Formula  Space group  Theory  ΔE$_f$ [eV atom⁻¹]  expt.
rock-salt VN  Fm-3m  r²SCAN+D4  -1.3  formation enthalpy -218 kJ/mol (face centred cubic)
α-quartz-type GaAsO4  P3121  DFT (PBE)  -1.5  formation enthalpy -240.6 kcal/mol (298 K)
Mn$_2$BiO$_5$  Pbam, orthorhombic  optB88-vdW  -1.8  -
Mn$_3$Sm$_2$Sb$_4$S$_{12}$  C2/m, monoclinic  MS2  -0.9  -
β-Na$_2$S$_2$  -  revPBE+D3  -1.0  formation enthalpy -398 kJ/mol (powder, 298.15 K, experimental value quoted from the National Bureau of Standards tables)
K4Ge(P2S6)2  C2/c  MS2  -0.7  -
B1 RbH  -  HSE06+D3  -0.3  formation enthalpy -12 kcal/mol (rock-salt, 298 K)
ottemannite Sn2S3  Pnma  DFT (PBEsol)  -0.4  formation enthalpy -254 kJ/mol (at 298 K, by Knudsen effusion)
CdNa$_2$Ge$_2$Se$_6$  Cc, monoclinic  BEEF-vdW  -0.6  -
GaMnFe$_2$  Fm-3m, cubic  DFT (PBE)  -0.1  -
AlV4S8  F-43m  DFT (PBE)  -1.0  -
LiSrAl3N4  P-1  DFT (PBEsol)  -1.3  -